At the r2SCAN level, Si in an interstitial position in ZrTa₂C (space group Cmmm) (remark: with one C atom pushed out of its site, with the framework broken) shows an Eb of one added Si atom of -1.71 eV.
According to r2SCAN, the (100) surface plane of PdCu₅Ga₂ (space group P-4m2) has a specific surface energy of 1.5 J/m².
According to RPBE, the (100) surface plane of CaTi₃N₄ (space group I4/mmm) has a RPBE adsorption energy of C of 3.26 eV.
According to r2SCAN, TlDyTe4 (space group P4/nbm) has a heat of formation of -0.8 eV per atom.
Experimentally, Ga0.5Al1.5O3 (alloy, R-3c) has a band gap of 7.88 eV (film, XPS energy-loss onset). At the G₀W₀@r²SCAN level, ordered Ga₀.₅Al₁.₅O₃ (space group P-1) shows a theoretical Eg^G₀W₀ of 7.05 eV.
At the r2SCAN level, TiWNi₆ (space group P-6m2) shows a heat of formation of -0.2 eV per atom.
At the r²SCAN+rVV10 level, the (001) surface plane of Cu₄Zn₅ (space group P4/mmm) shows a specific surface energy of 0.9 J/m².
According to r2SCAN, the (001) surface of Sr2CaP2 (space group Cmc21) (remark: may be polar) has a specific surface energy of 0.8 J/m².